Calculated properties

LDA predicts that V substituting for Se (site 2 of 2) in beta-SeO2 (space group Pmc21) (1 in 8) (remark: doubtful: it includes the strain energy of another functional's geometry) has a substitution energy of -3.93 eV.
HSE06 predicts that the IrGe (1 0 0) surface (space group Pnma, no. 62) (slab thickness = 5.6 Å) (remark: doubtful) has a density of states within about 0.2 eV of the Fermi level of 0.390 states/eV per atom.
r2SCAN+SOC gives the W3Zr3N4 (1 0 0) surface (space group C2, no. 5) (slab thickness = 11.8 Å) a density of states within about 0.2 eV of the Fermi level of 0.433 states/eV per atom.
HSE06 predicts that the Pt(Rh) defect in RhRuBa2Ge2 (space group P-4m2, no. 115) (1/4 substitution) (remark: doubtful: it relaxed to a cell whose proportions differ from the given one's by over 8%) has a substitution energy of -0.05 eV.
r2SCAN predicts that RuTlCs2F6 (space group Fm-3m, no. 225) has a lattice constant a of 9.277 Å, a density of 5.701 g/cm³, a mean distance to the nearest neighbour of 2.326 Å and a shortest distance between two atoms of 2.005 Å.
r2SCAN+SOC predicts that the Ru(Pt)^× defect in Pt2Ru (space group I4/mmm, no. 139) (Ru-rich environment, 27 atoms per supercell) has a formation energy of -0.13 eV.
HISS gives the (100) surface of Pt2Cu13 (space group P-1) (10.6 Å film) a density of states within about 0.2 eV of the Fermi level of 0.239 states/eV per atom.
PBEsol predicts that InAgSTe (space group Cc, no. 9) has a shear modulus (Hill average) of 15.30 GPa, a Young's modulus (Hill average) of 41.77 GPa, a Poisson's ratio (Hill average) of 0.365, a longitudinal speed of sound in a polycrystal of 3.566 km/s and a transverse speed of sound in a polycrystal of 1.643 km/s.
PBEsol predicts that the In(Sb)^× defect (site 3 of 3) in Ga5InP3Sb3 (space group P1, no. 1) (vs. pure elements, 24 atoms/cell) (remark: doubtful) has a formation energy of 0.84 eV.
PBEsol+DMFT gives a neutral Fe vacancy in FeIn2O4 (space group I41/amd) (28-atom cell) a largest lasting moment of a d shell in the paramagnet of 4.820 μB and a largest instantaneous moment of a d shell of 4.837 μB.
r2SCAN gives the v(N)^× defect in Ga2NP (space group P-4m2, no. 115) (vs. pure elements, 32 atoms/cell) a formation energy of 3.15 eV.
HSE06 gives the v(O)^× defect (site 7 of 8) in Ti2HfGeO8 (space group Pm, no. 6) (vs. pure elements, 24 atoms/cell) a formation energy of 6.14 eV.
PBEsol gives Pt substituting for Pd in SrCa2YPd (space group P2/m) (1 in 6) a density of states within about 0.4 eV of the Fermi level of 0.857 states/eV per atom.
PBEsol gives the Bi(Si) defect in WSi (space group P4/nmm, no. 129) (1/16 substitution) a density of states within about 0.4 eV of the Fermi level of 0.293 states/eV per atom.
PBEsol predicts that Nb substituting for Ti in TiMoCoAl (space group F-43m) (25% Nb) has a lattice constant a of 6.084 Å, a mean distance from the doped site to its 8 nearest neighbours of 2.654 Å and a change in volume per atom of 0.745 %.
PBEsol predicts that Al6As5P (space group Cm) has a mean distance from As to its 4 nearest neighbours of 2.456 Å and a mean distance from P to its 4 nearest neighbours of 2.386 Å.
r2SCAN gives the In(Cd) defect (next to 1 S and 3 Te) in Zn3CdS3Te (space group P3m1, no. 156) (1/6 substitution) a substitution energy of 0.99 eV.
PBEsol gives the In(Zn) defect in Zn2Ba3P4 (space group C2/m, no. 12) (1/8 substitution) (remark: doubtful) a net spin moment of the cell of 0.362 μB and a largest spin moment on one atom of 0.016 μB.
r2SCAN+rVV10 gives CoPS3 (space group C2/m, no. 12) a lattice constant a of 5.733 Å, a lattice constant b of 9.918 Å, a lattice constant c of 6.408 Å, a density of 3.552 g/cm³, a mean distance to the nearest neighbour of 2.115 Å and a β of the conventional cell of 107.3 °. Experimentally, it has a = 5.844, b = 10.127, c = 6.562 Å (monoclinic C2/m, diffraction, on the paper's own axes).
HSE06 gives the Cd3Mg2S4Te (11-20) surface (space group R3m, no. 160) (slab thickness = 4.2 Å) an electron affinity of 3.28 eV.
r2SCAN predicts that the CuRbO2 (1 0 0) surface (space group Cmcm, no. 63) (slab thickness = 9.7 Å) has a surface energy of 0.26 J/m².
PBEsol gives a (11-20) film of Y2CF2 (about 7 Å thick (on the ordered crystal's own axes), with Bi for the outermost Y) an electron affinity of 2.86 eV.
optB86b-vdW+U gives Mg3WN4 (space group Pmn21) a calculated widest gap near the Fermi level of 3.672 eV and a calculated gap between filled and empty levels of 3.672 eV.
evGW0@PBEsol predicts that Cd2Si2SbPAs2 (space group C2) has a calculated band gap of 1.18 eV.